Calculations on Mn₃Cu₄Ge₂(101̄0) surface (No. 189) (film thickness 17.9 Å) with DFT-PBEsol yield a work function of 4.38 eV.

Calculations on Hf₂Ge (No. 140) with DFT (LDA) yield a density of states within about 0.4 eV of the Fermi level of 0.442 states/eV per atom.

Calculations on IrRh₂Zn(100) surface (No. 139) (film thickness 7.6 Å) with DFT (LDA) yield a calculated band gap of 0.00 eV.

With DFT-HSE06, we obtain for S on the O site (SO) (site 4 of 6) in Ta₂GeO₆ (No. 9) (1 out of 24) a calculated widest gap near the Fermi level of 3.210 eV and a calculated gap between filled and empty levels of 3.210 eV.

With DFT-PBEsol, we obtain for HfVO₄ (No. 47) a magnetic moment of 0.17 μB/atom.

With DFT-r2SCAN, we obtain for Rb2CdSnTe4 (I-42m) an electron effective mass of 0.36 m_e.

Calculations on GaTaO₄ (No. 109) with DFT-HSE06 yield a calculated widest gap near the Fermi level of 4.071 eV and a calculated gap between filled and empty levels of 4.071 eV. In the lab, GaTaO4 (P2/c) shows a band gap of 4.61 eV (powder, diffuse reflectance).

With AM05, we obtain for I on the Te site (I_Te) (4-fold site) in V₄AgTe₈ (No. 119) (1 out of 16) a density of states within about 0.4 eV of the Fermi level of 0.595 states/eV per atom, a spin polarisation near the Fermi level of 11.69 %, a net spin moment of the cell of 12.68 μB and a largest spin moment on one atom of 1.592 μB.

With DFT-HSE06, we obtain for SrGeV₂O₈(110) surface (No. 12) (film thickness 9.2 Å) a surface energy of 0.78 J/m2.

Calculations on N on the C site (NC) in Mo₂C (No. 60) (1 out of 8) with optPBE-vdW yield a density of states within about 0.4 eV of the Fermi level of 0.627 states/eV per atom.

Calculations on In₆SSe₈ (No. 8) with N12 yield a calculated widest gap near the Fermi level of 0.590 eV and a calculated gap between filled and empty levels of 0.590 eV.

Calculations on the (11-20) surface of Nb3WCN3 (P3m1) (4.4 Å film) with HSE12s yield a calculated band gap of 0.00 eV.